orthorhombic SiSe2 [Ibam] by r²SCAN+rVV10 → formation energy per atom -0.49 eV per atom [experimental value: formation enthalpy -180 kJ/mol (298 K, thermochemical tables)]
CaGeSI [P$\bar{3}$m1] by r²SCAN+rVV10 → volumetric mass density 3.82 g cm⁻³, energy relative to competing phases 35 meV/atom, cohesion energy 4.07 eV per atom, Fermi-level density of states 0.01 per eV per atom
V$_3$(O$_2$)F$_{13}$ [C2] by r²SCAN+U+rVV10 → volumetric mass density 2.68 g cm⁻³
Hg$_2$Mo$_2$O$_7$ (mercury molybdenum oxide) [P$\bar{1}$] by hybrid DFT (HSE06) → calculated electronic band gap 3.05 eV
Bi$_2$GeTeO$_8$ [P$\bar{1}$] by hybrid DFT (HSE06) → calculated smallest direct gap 4.29 eV
Al$_2$Si$_2$O$_7$ [C2/c] by DFT (r2SCAN) → atomic volume 10.5 Å³/atom
SiB$_3$ [Imma], (010) facet by DFT (r2SCAN) (remark: may be polar) → surface energy per unit area 2.13 J/m²
MgNb$_2$O$_4$ (magnesium niobium oxide) [Pnnm] by r²SCAN+U → formation energy per atom -2.80 eV per atom
CsDyCdTe$_3$ (cesium dysprosium cadmium telluride) [Cmcm] by r²SCAN+rVV10 → K$_0$ 22 GPa
Sc$_9$Mg$_3$O$_2$ (scandium magnesium oxide) [P$\bar{3}$m1] by DFT (r2SCAN) → atomic volume 19.8 Å³/atom
AgHg$_3$Cl$_3$ (silver mercury chloride) [P4/mmm] by HSEsol → calculated smallest direct gap 1.83 eV, calculated band gap with SOC 0.52 eV, volumetric mass density 6.69 g cm⁻³, energy relative to competing phases 127 meV/atom
CdZnO$_2$ (cadmium zinc oxide) [Pna2$_1$] by hybrid DFT (HSE06) → calculated electronic band gap 1.60 eV
CuZn [P213] by DFT (r2SCAN) → modulus of rigidity 7 GPa, tensile modulus 20 GPa [experimental value: CuZn (Pm-3m): shear modulus 36.9 GPa (298 K, Hill average of single-crystal elastic constants, ultrasonic); CuZn (bcc): Young's modulus 98.067 GPa (polycrystal)]
CuBe18BSe16S4 [P-42m], temperature: 300 by DFT (r2SCAN) → κ$_L$,c(300 K) from DFT (r2SCAN) + phonon BTE 20.77 W/(m·K), lattice thermal conductivity enhancement on isotopic purification at 300 K (r2SCAN) 21.1 %
Ag2PdO3 [R32], temperature: 900, bands: hse06, carriers: electrons, doping: 19 by strained cells' stresses (r²SCAN) → longitudinal modulus C$_L$ as entered in AMSET 156 GPa
Na$_4$F (sodium fluoride) [R$\bar{3}$m] by DFT (r2SCAN) → net magnetization 0.00 μB/atom